DFT results

When the strontium zinc nitride SrZn₂N₂ (P3̄m1) is calculated with r2SCAN meta-GGA, the largest phonon frequency in the Brillouin zone is 523 cm^-1, the highest zone-centre LO frequency is 520 cm^-1, the mean vibrational frequency is 263 cm^-1, the Debye characteristic temperature from the first moment of the phonon spectrum is 504 K, the max. phononic bandgap width is 51 cm^-1 and the ZPE is 48.9 meV atom⁻¹. We ran r2SCAN meta-GGA on ZnAgAsS₃ (Cc) and found that its largest phonon frequency in the Brillouin zone is 392 cm^-1, its highest zone-centre LO frequency is 392 cm^-1, its mean vibrational frequency is 184 cm^-1, its Debye characteristic temperature from the first moment of the phonon spectrum is 353 K, its max. phononic bandgap width is 24 cm^-1 and its ZPE is 34.2 meV atom⁻¹. When beta-mercuric chromate is calculated with r2SCAN meta-GGA, the largest phonon frequency in the Brillouin zone is 994 cm^-1, the highest zone-centre LO frequency is 994 cm^-1, the mean vibrational frequency is 358 cm^-1, the Debye characteristic temperature from the first moment of the phonon spectrum is 688 K, the max. phononic bandgap width is 290 cm^-1 and the ZPE is 66.7 meV atom⁻¹. When the barium silver ruthenium oxide BaAgRu₂O₈ (C2/m) is calculated with r2SCAN meta-GGA (remark: has imaginary modes; may be too low, without LO-TO splitting), the largest phonon frequency in the Brillouin zone is 849 cm^-1. We ran r2SCAN meta-GGA on AgSCN (C2/c) and found that its largest phonon frequency in the Brillouin zone is 2197 cm^-1, its highest zone-centre LO frequency is 2197 cm^-1, its mean vibrational frequency is 402 cm^-1, its Debye characteristic temperature from the first moment of the phonon spectrum is 772 K, its max. phononic bandgap width is 1378 cm^-1 and its ZPE is 74.8 meV atom⁻¹. When NbAg₃Te₂S₂ (Cmm2) is calculated with r2SCAN+rVV10, the largest phonon frequency in the Brillouin zone is 400 cm^-1, the highest zone-centre LO frequency is 399 cm^-1, the mean vibrational frequency is 154 cm^-1, the Debye characteristic temperature from the first moment of the phonon spectrum is 296 K, the max. phononic bandgap width is 117 cm^-1 and the ZPE is 28.7 meV atom⁻¹. As measured, CuS2 (Pa-3) has a Debye temperature of 388 K (calorimetric, low-temperature specific heat). We ran r2SCAN meta-GGA on CuS₂ (copper disulfide) (Pnnm) and found that its largest phonon frequency in the Brillouin zone is 523 cm^-1, its mean vibrational frequency is 207 cm^-1, its Debye characteristic temperature from the first moment of the phonon spectrum is 396 K, its max. phononic bandgap width is 208 cm^-1, its ZPE is 38.4 meV atom⁻¹ and its specific heat capacity at constant volume cV (T = 298 K) is 0.530 J/g·K. When CsZr2(AsO4)3 (R-3c) is calculated with r2SCAN meta-GGA, the largest phonon frequency in the Brillouin zone is 1005 cm^-1, the mean vibrational frequency is 383 cm^-1, the Debye characteristic temperature from the first moment of the phonon spectrum is 734 K, the max. phononic bandgap width is 312 cm^-1, the ZPE is 71.2 meV atom⁻¹ and the specific heat capacity at constant volume cV (T = 298 K) is 0.454 J/g·K. We ran r2SCAN+U on the cesium sodium iron fluoride Cs₂NaFeF₆ (Fm3̄m) and found that its largest phonon frequency in the Brillouin zone is 488 cm^-1, its mean vibrational frequency is 210 cm^-1, its Debye characteristic temperature from the first moment of the phonon spectrum is 403 K, its max. phononic bandgap width is 43 cm^-1, its ZPE is 39.1 meV atom⁻¹ and its specific heat capacity at constant volume cV (T = 298 K) is 0.489 J/g·K. We ran r2SCAN meta-GGA on SrAg4F12 (Im-3m) (remark: has imaginary modes; may be too low, without LO-TO splitting) and found that its largest phonon frequency in the Brillouin zone is 534 cm^-1. When Ta₃K₃Si₂O₁₃ (P6̄2m) is calculated with r2SCAN meta-GGA, the largest phonon frequency in the Brillouin zone is 1114 cm^-1, the highest zone-centre LO frequency is 1114 cm^-1, the mean vibrational frequency is 386 cm^-1, the Debye characteristic temperature from the first moment of the phonon spectrum is 740 K, the max. phononic bandgap width is 49 cm^-1 and the ZPE is 71.8 meV atom⁻¹. When the sodium neodymium ruthenium oxide NaNd₂RuO₆ (P2₁/c) is calculated with r2SCAN meta-GGA, the largest phonon frequency in the Brillouin zone is 685 cm^-1, the mean vibrational frequency is 325 cm^-1, the Debye characteristic temperature from the first moment of the phonon spectrum is 623 K, the max. phononic bandgap width is 21 cm^-1, the ZPE is 60.4 meV atom⁻¹ and the specific heat capacity at constant volume cV (T = 298 K) is 0.390 J/g·K. We ran r2SCAN meta-GGA on the strontium magnesium phosphide Sr₂Mg₂P₃ (C2/m) and found that its largest phonon frequency in the Brillouin zone is 397 cm^-1, its mean vibrational frequency is 203 cm^-1, its Debye characteristic temperature from the first moment of the phonon spectrum is 389 K, its max. phononic bandgap width is 0 cm^-1, its ZPE is 37.7 meV atom⁻¹ and its specific heat capacity at constant volume cV (T = 298 K) is 0.503 J/g·K. We ran r2SCAN+rVV10 on CaSeO4·2H2O (C2/c) and found that its largest phonon frequency in the Brillouin zone is 3642 cm^-1, its highest zone-centre LO frequency is 3642 cm^-1, its mean vibrational frequency is 812 cm^-1, its Debye characteristic temperature from the first moment of the phonon spectrum is 1557 K, its max. phononic bandgap width is 1769 cm^-1 and its ZPE is 151.0 meV atom⁻¹. When C₅H₁₂ClNO₂ (P2₁) is calculated with r2SCAN+rVV10, the largest phonon frequency in the Brillouin zone is 3276 cm^-1, the highest zone-centre LO frequency is 3276 cm^-1, the mean vibrational frequency is 1252 cm^-1, the Debye characteristic temperature from the first moment of the phonon spectrum is 2402 K, the max. phononic bandgap width is 1259 cm^-1 and the ZPE is 232.9 meV atom⁻¹. We ran r2SCAN meta-GGA on AgCuS (silver copper sulfide) (Pnma) and found that its largest phonon frequency in the Brillouin zone is 347 cm^-1, its mean vibrational frequency is 148 cm^-1, its Debye characteristic temperature from the first moment of the phonon spectrum is 284 K, its max. phononic bandgap width is 46 cm^-1, its ZPE is 27.6 meV atom⁻¹ and its specific heat capacity at constant volume cV (T = 298 K) is 0.346 J/g·K. When half-Heusler PbPdZr is calculated with r2SCAN meta-GGA, the largest phonon frequency in the Brillouin zone is 201 cm^-1, the highest zone-centre LO frequency is 201 cm^-1, the mean vibrational frequency is 135 cm^-1, the Debye characteristic temperature from the first moment of the phonon spectrum is 260 K, the max. phononic bandgap width is 25 cm^-1 and the ZPE is 25.2 meV atom⁻¹. We ran r2SCAN meta-GGA on SrMg5P4 (P-3m1) and found that its largest phonon frequency in the Brillouin zone is 400 cm^-1, its highest zone-centre LO frequency is 400 cm^-1, its mean vibrational frequency is 226 cm^-1, its Debye characteristic temperature from the first moment of the phonon spectrum is 433 K, its max. phononic bandgap width is 0 cm^-1 and its ZPE is 42.0 meV atom⁻¹. We ran r2SCAN meta-GGA on the thallium tantalum tungsten oxide TlTaWO₆ (Ima2) and found that its largest phonon frequency in the Brillouin zone is 982 cm^-1, its highest zone-centre LO frequency is 982 cm^-1, its mean vibrational frequency is 344 cm^-1, its Debye characteristic temperature from the first moment of the phonon spectrum is 660 K, its max. phononic bandgap width is 0 cm^-1 and its ZPE is 64.0 meV atom⁻¹. When CuPdTeO6 (C2/c) is calculated with r2SCAN meta-GGA, the largest phonon frequency in the Brillouin zone is 684 cm^-1, the highest zone-centre LO frequency is 682 cm^-1, the mean vibrational frequency is 393 cm^-1, the Debye characteristic temperature from the first moment of the phonon spectrum is 754 K, the max. phononic bandgap width is 109 cm^-1 and the ZPE is 73.1 meV atom⁻¹. When the strontium scandium iridium oxide Sr₃ScIrO₆ (R3̄c) is calculated with r2SCAN meta-GGA, the largest phonon frequency in the Brillouin zone is 638 cm^-1, the highest zone-centre LO frequency is 638 cm^-1, the mean vibrational frequency is 303 cm^-1, the Debye characteristic temperature from the first moment of the phonon spectrum is 582 K, the max. phononic bandgap width is 0 cm^-1 and the ZPE is 56.4 meV atom⁻¹. When MnP-type rhodium silicide is calculated with r2SCAN meta-GGA (remark: may be too low, without LO-TO splitting), the largest phonon frequency in the Brillouin zone is 438 cm^-1. When matlockite-type SrBrF (P4/nmm) is calculated with r2SCAN meta-GGA, the largest phonon frequency in the Brillouin zone is 362 cm^-1, the highest zone-centre LO frequency is 362 cm^-1, the mean vibrational frequency is 157 cm^-1, the Debye characteristic temperature from the first moment of the phonon spectrum is 301 K, the max. phononic bandgap width is 21 cm^-1 and the ZPE is 29.2 meV atom⁻¹. When FeB-type CuLa is calculated with r2SCAN meta-GGA, the largest phonon frequency in the Brillouin zone is 159 cm^-1, the mean vibrational frequency is 97 cm^-1, the Debye characteristic temperature from the first moment of the phonon spectrum is 187 K, the max. phononic bandgap width is 0 cm^-1, the ZPE is 18.1 meV atom⁻¹ and the specific heat capacity at constant volume cV (T = 298 K) is 0.241 J/g·K. When the barium magnesium silicide BaMg₄Si₃ (P4/mmm) is calculated with r2SCAN meta-GGA (remark: may be too low, without LO-TO splitting), the largest phonon frequency in the Brillouin zone is 390 cm^-1. We ran r2SCAN+rVV10 on Y4OsBr4 (C2/c) and found that its largest phonon frequency in the Brillouin zone is 231 cm^-1, its mean vibrational frequency is 127 cm^-1, its Debye characteristic temperature from the first moment of the phonon spectrum is 244 K, its max. phononic bandgap width is 0 cm^-1, its ZPE is 23.6 meV atom⁻¹ and its specific heat capacity at constant volume cV (T = 298 K) is 0.250 J/g·K. When the zinc manganese oxide Zn₂Mn₃O₈ (C2/m) is calculated with r2SCAN+U, the largest phonon frequency in the Brillouin zone is 743 cm^-1, the highest zone-centre LO frequency is 723 cm^-1, the mean vibrational frequency is 405 cm^-1, the Debye characteristic temperature from the first moment of the phonon spectrum is 776 K, the max. phononic bandgap width is 0 cm^-1 and the ZPE is 75.2 meV atom⁻¹. We ran r2SCAN+rVV10 on CsLuCdTe3 (Cmcm) and found that its largest phonon frequency in the Brillouin zone is 178 cm^-1, its highest zone-centre LO frequency is 178 cm^-1, its mean vibrational frequency is 89 cm^-1, its Debye characteristic temperature from the first moment of the phonon spectrum is 171 K, its max. phononic bandgap width is 0 cm^-1 and its ZPE is 16.6 meV atom⁻¹. We ran r2SCAN meta-GGA on the silver gallium aluminum selenide Ag₃Ga₂AlSe₆ (I4̄) and found that its largest phonon frequency in the Brillouin zone is 364 cm^-1, its highest zone-centre LO frequency is 363 cm^-1, its mean vibrational frequency is 149 cm^-1, its Debye characteristic temperature from the first moment of the phonon spectrum is 285 K, its max. phononic bandgap width is 78 cm^-1 and its ZPE is 27.6 meV atom⁻¹. When Ho2Se3 (Fddd) is calculated with r2SCAN+rVV10, the largest phonon frequency in the Brillouin zone is 223 cm^-1, the highest zone-centre LO frequency is 223 cm^-1, the mean vibrational frequency is 128 cm^-1, the Debye characteristic temperature from the first moment of the phonon spectrum is 246 K, the max. phononic bandgap width is 0 cm^-1 and the ZPE is 23.8 meV atom⁻¹. We ran r2SCAN meta-GGA on Ba₁₂Cl₅F₁₉ (P6̄2m) and found that its largest phonon frequency in the Brillouin zone is 350 cm^-1, its highest zone-centre LO frequency is 350 cm^-1, its mean vibrational frequency is 168 cm^-1, its Debye characteristic temperature from the first moment of the phonon spectrum is 322 K, its max. phononic bandgap width is 0 cm^-1 and its ZPE is 31.3 meV atom⁻¹. When the barium lanthanum sulfide BaLa₂S₄ (I4̄2d) is calculated with r2SCAN+rVV10, the largest phonon frequency in the Brillouin zone is 304 cm^-1, the highest zone-centre LO frequency is 304 cm^-1, the mean vibrational frequency is 164 cm^-1, the Debye characteristic temperature from the first moment of the phonon spectrum is 315 K, the max. phononic bandgap width is 6 cm^-1 and the ZPE is 30.6 meV atom⁻¹.